Simulation summary

CdRh2In (space group Fm-3m) / r2SCAN (remark: without LO-TO splitting) / highest phonon wavenumber at q = 0 (without LO–TO splitting): 189 cm-1
Au2Cu (space group I4/mmm) / r2SCAN (remark: without LO-TO splitting) / highest phonon wavenumber at q = 0 (without LO–TO splitting): 192 cm-1
delafossite CuGaO2 (space group R-3m) / HSE06 (remark: without LO-TO splitting) / highest phonon wavenumber at q = 0 (without LO–TO splitting): 730 cm-1; vs observed: highest zone-centre phonon 729 cm⁻¹ (rhombohedral delafossite, Raman spectroscopy)
rhombohedral ordered K0.5Na0.5BaBr3 (space group R3), -1.5% biaxial strain in the (0001) plane / PBEsol (remark: without LO-TO splitting) / highest phonon wavenumber at q = 0 (without LO–TO splitting): 140 cm-1